At the rev-vdW-DF2 level, ordered MoS$_{0.5}$Te$_{1.5}$ in P3m1 shows a length of lattice vector a of 3.439 Å and a c of 13.62 Å.
At the PBEsol level, the point defect Pd$_{\mathrm{Ru}}$ in Co$_{2}$RuTa in P4/mmm (substituted fraction x = 1/8) shows a length of lattice vector a of 3.705 Å, a c of 3.655 Å, an average distance from the impurity site to the 12 nearest atoms of 2.628 Å and a relative change in volume per atom of 0.194 %.
At the PBE level, Sc$_{4}$YN$_{5}$ in C2/m shows a length of lattice vector a of 10.79 Å, a lattice constant b of 3.253 Å, a c of 7.981 Å, a crystal density of 4.613 g cm⁻³, a mean nearest-neighbor separation of 2.240 Å and a β angle of the conventional unit cell of 119.5 °.
According to r2SCAN, the point defect Ge$_{\mathrm{Ga}}$ in thallium gallium telluride (TlGaTe$_{2}$) in I4/mcm (substituted fraction x = 1/8) has a length of lattice vector a of 8.584 Å, a c of 6.902 Å, an average distance from the impurity site to the 4 nearest atoms of 2.724 Å and a relative change in volume per atom of 0.060 %.
At the PBE level, Al$_{2}$GaInP$_{4}$ in Pm shows a length of lattice vector a of 6.878 Å, a lattice constant b of 3.970 Å, a c of 6.889 Å and a β angle of the conventional unit cell of 109.5 °.
According to PBE+D3(BJ), the point defect N$_{\mathrm{S}}$ in In$_{4}$TeSe$_{2}$S in P3m1 (substituted fraction x = 1/4) has a length of lattice vector a of 4.042 Å, a c of 16.29 Å, an average distance from the impurity site to the 3 nearest atoms of 2.165 Å and a relative change in volume per atom of -3.046 %.
At the PBEsol level, the point defect Se$_{\mathrm{As}}$ (next to 1 Ga and 3 In) in Ga$_{2}$InPAs$_{2}$ in P3m1 (25% Se substitution) shows a length of lattice vector a of 4.032 Å, a c of 10.26 Å, an average distance from the impurity site to the 4 nearest atoms of 2.679 Å and a relative change in volume per atom of 2.169 %.
According to PBEsol, the point defect Hf$_{\mathrm{Nb}}$ (next to 6 C) in W$_{3}$Nb$_{2}$C$_{2}$N$_{3}$ in P3m1 (25% Hf substitution) has a length of lattice vector a of 2.923 Å, a c of 14.26 Å, an average distance from the impurity site to the 6 nearest atoms of 2.328 Å and a relative change in volume per atom of 0.893 %.
According to PBE+D3(BJ), the point defect N$_{\mathrm{S}}$ (next to 3 Ta) in MoTaS$_{4}$ in P$\bar{6}$m2 (substituted fraction x = 1/16) has a length of lattice vector a of 3.211 Å, a c of 12.03 Å, an average distance from the impurity site to the 3 nearest atoms of 2.018 Å and a relative change in volume per atom of -0.824 %.
According to r2SCAN, Zn substituting for Cu (site 1 of 2) in Cu2SnS3 in Cc (25% Zn) has a length of lattice vector a of 6.686 Å, a lattice constant b of 11.55 Å, a c of 6.823 Å, an average distance from the impurity site to the 4 nearest atoms of 2.360 Å and a relative change in volume per atom of 3.797 %.
According to PBEsol, Zn$_{3}$SeTe$_{2}$ in P3m1 has a length of lattice vector a of 4.197 Å, a c of 10.26 Å, a crystal density of 5.627 g cm⁻³, a mean nearest-neighbor separation of 2.533 Å and a smallest interatomic separation of 2.442 Å.
At the PBE level, chalcopyrite silver indium selenide shows a length of lattice vector a of 6.189 Å, a c of 12.05 Å, a crystal density of 5.478 g cm⁻³, a mean nearest-neighbor separation of 2.649 Å and a smallest interatomic separation of 2.642 Å. Experiment gives it a = 6.09, c = 11.69 Å (experiment) and a density of 5.8 g/cm³ (chalcopyrite).
At the PBE level, B on the Zn site in zincblende ZnTe (substituted fraction x = 1/16) shows a length of lattice vector a of 6.143 Å, an average distance from the impurity site to the 4 nearest atoms of 2.405 Å and a relative change in volume per atom of -1.727 %.
At the PBEsol level, PdSeO4 in C2/c shows a length of lattice vector a of 7.814 Å, a lattice constant b of 6.409 Å, a c of 7.666 Å and a β angle of the conventional unit cell of 98.80 °. Measurements on it find a = 8.171, b = 5.286, c = 8.115 Å (single crystal, single-crystal X-ray diffraction, on the paper's own axes).
According to r2SCAN, MoTiSi in Ima2 has a length of lattice vector a of 4.950 Å, a lattice constant b of 6.018 Å and a c of 5.956 Å.
At the PBE level, CaZn2AsBi in P3m1 shows a length of lattice vector a of 4.403 Å, a c of 7.368 Å, a crystal density of 6.104 g cm⁻³, a mean nearest-neighbor separation of 2.731 Å and an average nearest-neighbor distance around Bi (CN = 4) of 2.774 Å.
According to PBEsol, Mg2GeO4 in Imma has a length of lattice vector a of 5.827 Å, a lattice constant b of 11.78 Å and a c of 8.396 Å.
At the PBEsol level, h-Al$_{2}$Ti shows a length of lattice vector a of 3.903 Å, a lattice constant b of 12.06 Å, a c of 3.975 Å, a crystal density of 3.614 g cm⁻³, a mean nearest-neighbor separation of 2.712 Å and a smallest interatomic separation of 2.697 Å. Measurements on Al2Ti (Cmmm) find a = 3.959, b = 12.094 Å (diffraction, on the paper's own axes). Measurements on Al2Ti (I41/amd) find a density of 3.512 g/cm³ (X-ray density).
According to r2SCAN, Ta$_{4}$C$_{3}$Si in P6$_{3}$/mmc has a length of lattice vector a of 3.184 Å and a c of 22.58 Å.
According to r2SCAN, the point defect Zr$_{\mathrm{Ti}}$ (site 3 of 3) in Ti$_{3}$HfSi$_{3}$Ge in Pm (substituted fraction x = 1/12) has a length of lattice vector a of 5.106 Å, a lattice constant b of 3.697 Å, a c of 6.694 Å, an average distance from the impurity site to the 7 nearest atoms of 2.744 Å and a relative change in volume per atom of 1.165 %.
At the PBE+D3(BJ) level, a Zn-for-Al substitution (site 3 of 4) in Al4TeSeS2 in P3m1, no. 156 (substituted fraction x = 1/16) shows a length of lattice vector a of 3.680 Å, a c of 16.34 Å, an average distance from the impurity site to the 4 nearest atoms of 2.617 Å and a relative change in volume per atom of -1.320 %.
At the PBEsol level, the point defect In$_{\mathrm{Cd}}$ in CdYRbN$_{2}$ in Pmm2 (substituted fraction x = 1/6) shows a length of lattice vector a of 4.186 Å, a lattice constant b of 4.182 Å, a c of 6.671 Å, an average distance from the impurity site to the 4 nearest atoms of 2.232 Å and a relative change in volume per atom of 1.986 %.
At the r2SCAN level, the point defect Pb$_{\mathrm{Al}}$ (site 3 of 5) in Al$_{5}$GaP$_{3}$As$_{3}$ in P3m1 (substituted fraction x = 1/20) shows a length of lattice vector a of 3.959 Å, a c of 19.45 Å, an average distance from the impurity site to the 4 nearest atoms of 2.687 Å and a relative change in volume per atom of 1.619 %.
At the PBE+D3(BJ) level, the point defect P$_{\mathrm{S}}$ (site 3 of 4) in Mo$_{3}$WS$_{4}$Te$_{4}$ in Pm (12.5% P substitution) shows a length of lattice vector a of 6.041 Å, a lattice constant b of 3.315 Å, a c of 12.28 Å, an average distance from the impurity site to the 3 nearest atoms of 2.414 Å and a relative change in volume per atom of -1.149 %.
At the PBEsol level, the point defect Bi$_{\mathrm{Ge}}$ in Si$_{2}$CGe in P$\bar{4}$m2 (12.5% Bi substitution) shows a length of lattice vector a of 3.455 Å, a c of 5.117 Å, an average distance from the impurity site to the 4 nearest atoms of 2.554 Å and a relative change in volume per atom of 2.459 %.
According to PBEsol, MoRe3S4Te4 in R3m has a length of lattice vector a of 7.066 Å and a c of 17.60 Å.
At the PBEsol level, Fe substituting for Ir in SmScIr4 in F-43m (25% Fe) shows a length of lattice vector a of 7.354 Å, an average distance from the impurity site to the 6 nearest atoms of 2.521 Å and a relative change in volume per atom of -3.922 %.
At the LDA level, ordered HgS$_{0.5}$Te$_{0.5}$ in R3m shows a length of lattice vector a of 4.340 Å and a c of 21.38 Å.
At the r2SCAN level, KNbO3 in P4mm shows a length of lattice vector a of 3.976 Å and a c of 4.105 Å. When it is measured, a = 3.996, c = 4.063 Å (diffraction).
At the PBE level, ordered Ge$_{0.25}$Si$_{0.75}$ in R3m (+1.5% biaxial epitaxial strain on (0001), i.e. {111} referred to the cubic parent cell) shows a length of lattice vector a of 3.978 Å and a c of 19.09 Å.
At the PBEsol level, 3R delafossite YCuO$_{2}$ shows a length of lattice vector a of 3.512 Å, a c of 16.93 Å, a crystal density of 5.081 g cm⁻³, a mean nearest-neighbor separation of 1.922 Å and a smallest interatomic separation of 1.806 Å. When it is measured, a = 3.533, c = 17.136 Å (delafossite).
According to PBEsol, the point defect Sn$_{\mathrm{Al}}$ in CuPt-ordered In$_{0.5}$Al$_{0.5}$P (25% Sn substitution) has a length of lattice vector a of 4.076 Å, a c of 19.54 Å, an average distance from the impurity site to the 4 nearest atoms of 2.592 Å and a relative change in volume per atom of 3.139 %.